According to DFT-PBEsol, the (11-20) surface of MgZnO2 (R3m) (4.9 Å film) has an ionization potential of 5.50 eV.
At the DFT-HSE06 level, trigonal TiSi$_{3}$C$_{4}$(11$\bar{2}$0) surface (P3m1) (t$_{film}$ = 6.3 Å) shows a computed direct gap E$_{g}$,dir of 1.980 eV.
At the DFT-PBEsol level, the (10-10) surface of Pd2Si (P-62m) (16.8 Å film) shows an average distance from each atom to its closest neighbor of 2.426 Å, a slab thickness d between the centres of the outermost atoms of 15.25 Å and a shortest interatomic distance of 2.353 Å.
According to PBE+D3(BJ), monoclinic In$_{2}$AlPSb$_{2}$(010) surface (Cm) (t$_{film}$ = 8.8 Å) (remark: doubtful: it includes the strain energy of another functional's geometry) has a surface energy of 0.65 J/m2.
According to DFT-r2SCAN, the point defect Cu$_\text{Zn}$ in orthorhombic ZnF$_{2}$ (Pbcn) (dopant: Cu, 12.5%) has a lattice constant a of 4.655 Å, a lattice constant b of 5.651 Å, a c lattice constant of 5.160 Å, an average nearest-neighbor distance at the 6-coordinate dopant site of 2.028 Å and a per-atom volume change ΔV/V$_{0}$ of -0.148 %.
At the AM05 level, F substituting for O (4-fold site) in strontium ruthenium hafnium oxide (Sr₂RuHfO₆) (I4/m) (16.7% F substitution) (remark: doubtful: the average over energy may be far from the value at the Fermi level itself, and can even change the other way) shows a density of states within about 0.4 eV of the Fermi energy of 0.339 states/eV per atom and an electron spin polarization in an energy window around E$_{F}$ of -52.85 %.
At the DFT-PBEsol level, monoclinic ordered TiGe$_{0.5}$Si$_{1.5}$(100) surface (C2) (t$_{film}$ = 6.3 Å) shows a surface energy of 1.99 J/m2.
According to WC, monoclinic K$_{2}$Na$_{3}$Ag$_{3}$Se$_{4}$ (Cm) (remark: doubtful: it includes the strain energy of another functional's geometry) has a formation energy per atom of -0.70 eV atom⁻¹.
According to DFT-PBE, the point defect In$_\text{Sn}$ in a sheet of SnO$_{2}$ (dopant: In, 25%) has a thickness excluding van der Waals radii of 2.052 Å, an average nearest-neighbor distance at the 6-coordinate dopant site of 2.182 Å and a relative variation of the area per atom of 2.021 %.
According to DFT-PBEsol, AgS (C2/c) has a shortest interatomic distance of 2.412 Å.
At the WC level, In substituting for Ag in B11 ZrAg (P4/nmm) (1 in 16) (remark: doubtful: it includes the strain energy of another functional's geometry) shows a substitutional energy of 0.09 eV.
According to DFT-PBE, PbSi2 (P3m1) has a V/N of 26.9 Å³/atom.
At the HSE06@PBE level, B4 MgSe(10$\bar{1}$0) surface (t$_{film}$ = 11.0 Å) shows a computed direct gap E$_{g}$,dir of 3.589 eV. As measured, bulk MgSe (zincblende, F-43m) has a band gap of 4.0 eV.
According to DFT-PBEsol, the point defect N$_\text{C}$ in cubic Si$_{4}$GeC$_{3}$ (P$\bar{4}$3m) (1-in-12 replacement) has a substitutional energy of -1.29 eV.
At the DFT-r2SCAN level, a neutral Te vacancy (site 4 of 4) in GeBi4Te7 (P-3m1) (36-atom cell, from the pure elements) (remark: doubtful: it includes the strain energy of another functional's geometry) shows a formation energy E$_{f}$ of 1.92 eV.
At the DFT-PBEsol level, a neutral Zn vacancy (site 4 of 5) in MgZn5S3Se3 (P3m1) (36-atom cell, from the pure elements) shows a formation energy E$_{f}$ of 3.50 eV.
According to DFT-r2SCAN, the point defect Sb$_\text{Mg}$ in trigonal MgZn$_{2}$Te$_{3}$ (P3m1) (1-in-4 replacement) has a lattice constant a of 4.404 Å, a c lattice constant of 11.09 Å, an average nearest-neighbor distance at the 4-coordinate dopant site of 3.065 Å and a per-atom volume change ΔV/V$_{0}$ of 2.744 %.
At the DFT-r2SCAN level, Al4P3As (R3m) shows a m$_{e}$* of 0.32 m₀.
At the WC level, orthorhombic ordered In$_{0.4}$Ga$_{0.6}$Sb(100) surface (Imm2) (t$_{film}$ = 8.9 Å) shows an E$_{vac}$ − E$_{CBM}$ of 3.80 eV.
According to DFT-PBEsol, rhombohedral ordered AlP$_{0.6}$As$_{0.4}$(11$\bar{2}$0) surface (R3m) (t$_{film}$ = 3.9 Å) has an average distance from each atom to its closest neighbor of 2.323 Å, a slab thickness d between the centres of the outermost atoms of 2.582 Å and a shortest interatomic distance of 2.295 Å.
At the HSE06@PBE level, trigonal Ba$_{2}$CaF$_{6}$ (P$\bar{3}$m1) shows a computed energy band gap of 8.58 eV.
According to DFT-PBE, beta-GaAlO$_{3}$(001) surface (C2/m) (t$_{film}$ = 22.4 Å) has a computed energy band gap of 1.48 eV. Experimentally, GaAlO3 (alloy, R-3c) has a band gap of 6.45 eV (film, XPS energy-loss onset).
According to MACE-MPA-0 (machine-learned potential), cubic Ti$_{4}$Pt$_{4}$Sn$_{3}$Pb (P$\bar{4}$3m) has a V/N of 20.4 Å³/atom.
According to PBE+D3(BJ), monoclinic MgSiO$_{3}$ (C2/m) has a computed energy band gap of 4.34 eV. Measurements on MgSiO3 (enstatite, Pbca) find a band gap of 8.8 eV (300 K, normal-incidence specular reflectance).
According to DFT-HSE06, Cd substituting for Na (site 2 of 3) in NaAgCl2 (P3m1) (11.1% Cd) has a computed widest gap in the density of states around E$_{F}$ of 2.045 eV, a computed HOMO-LUMO gap of 0.596 eV and a largest single-site spin moment (m$_{max}$) of 0.364 Bohr magnetons.
At the DFT-PBE level, the point defect Vac$_\text{N}^{0}$ (next to 3 Hf and 3 Ti) in trigonal HfZrTiN$_{3}$ (P3m1) (supercell size: 24 atoms) shows a density of states within about 0.4 eV of the Fermi energy of 0.381 states/eV per atom.
At the rev-vdW-DF2 level, the point defect Nb$_\text{Mo}$ (next to 6 Se) in hexagonal MoSeTe (P$\bar{6}$m2) (1-in-8 replacement) shows a substitutional energy of -0.84 eV.
At the Stillinger-Weber (force field) level, cubic ordered Zn$_{0.25}$Cd$_{0.75}$S (P$\bar{4}$3m) shows an incompressibility of 65 GPa.
At the DFT-r2SCAN level, tetragonal TlGaTe$_{2}$ (I4/mcm) shows a V/N of 31.7 Å³/atom. In the lab, it shows a volume of 30.48 Å³/atom (diffraction).
At the non-SCC DFTB (tight binding) level, the (001) facet of stishovite (SiO$_{2}$) (P4$_{2}$/mnm) (t$_{film}$ = 8.0 Å) shows a surface energy of 2.24 J/m2. In experiments on SiO2 (phase not stated), the mean surface energy is 0.307 J/m² (silica).
According to PET-MAD-S 1.6 (machine-learned potential), MoV4Si3 (I4/mcm) has an incompressibility of 191 GPa.
According to MACE-MPA-0 (machine-learned potential), monoclinic ordered MgSn$_{0.5}$Si$_{0.5}$N$_{2}$ (P2$_{1}$) has a G$_{VRH}$ of 72.46 GPa, a Hill-averaged Young's modulus of 184.8 GPa and a highest zone-center phonon frequency of the computed cell of 782.7 cm^-1.